First-principles data

* K15Gd2Bi3 (P-3m1): r²SCAN average volume per atom 64.7 Å³/atom
* potassium nickel phosphide KNi3P2 (P63/mmc): r²SCAN average volume per atom 15.9 Å³/atom
* Li-Ti-Sn compound LiTi5Sn3 (Cmcm): GGA-PBE average volume per atom 18.2 Å³/atom
* copper zinc tin sulfide Cu2ZnSnS4 (Pm): r²SCAN average volume per atom 19.3 Å³/atom; vs measured: Cu2ZnSnS4 (I-4): volume 20.02 Å³/atom (293 K, diffraction)
* barium hafnium telluride BaHfTe3 (P63/mmc): HSEsol average volume per atom 33.7 Å³/atom
* potassium gadolinium telluride KGdTe2 (R-3m): GGA-PBE average volume per atom 36.9 Å³/atom; vs measured: volume 35.66 Å³/atom (diffraction)
* Ti-Tl-Bi compound Ti6TlBi (Pm-3): GGA-PBEsol average volume per atom 17.8 Å³/atom
* copper iron chromium sulfide Cu2FeCrS4 (P1): r²SCAN average volume per atom 17.4 Å³/atom
* L12 TiNi3 (Pm-3m), no spin: r²SCAN average volume per atom 11.4 Å³/atom; vs measured: TiNi3 (P63/mmc): volume 11.67 Å³/atom (diffraction)
* titanium tin sulfide Ti5SnS4 (P-6m2), no spin: GGA-PBE average volume per atom 15.9 Å³/atom
* ordered Hf0.5Zr0.5Os2 (P-3m1): r²SCAN average volume per atom 16.6 Å³/atom
* copper mercury chloride Cu2HgCl4 (P-42m): HSE06 average volume per atom 25.0 Å³/atom
* LuMoO4(OH) (P21/c): r²SCAN average volume per atom 11.9 Å³/atom
* lithium tungsten sulfide Li2WS4 (P-42c): r²SCAN average volume per atom 30.6 Å³/atom
* magnesium rhodium arsenide Mg4Rh7As6 (Im-3m): GGA-PBE average volume per atom 15.9 Å³/atom; vs measured: volume 15.43 Å³/atom (diffraction)
* yttrium telluride Y2Te3 (C2/m): r²SCAN+rVV10 average volume per atom 35.0 Å³/atom
* silver gold iodide AgAuI4 (P2/c): GGA-PBE average volume per atom 43.6 Å³/atom
* KNi2AsO6 (P312): r²SCAN+U average volume per atom 13.3 Å³/atom
* cesium platinum gold selenide CsPt2AuSe4 (Cmmm): r²SCAN+rVV10 average volume per atom 30.9 Å³/atom
* Hf-Ir-Be compound HfIr2Be (Fm-3m): r²SCAN average volume per atom 14.5 Å³/atom
* CsInSn2Se6 (P1): HSEsol average volume per atom 31.8 Å³/atom
* gadolinium aluminum carbide Gd3AlC (Pm-3m): r²SCAN average volume per atom 24.2 Å³/atom
* silver titanium bromide Ag2TiBr6 (C2): r²SCAN+rVV10 average volume per atom 28.2 Å³/atom
* AsI3 (P-1): r²SCAN+D4 average volume per atom 40.4 Å³/atom; vs measured: AsI3 (R-3): volume 40.19 Å³/atom (diffraction)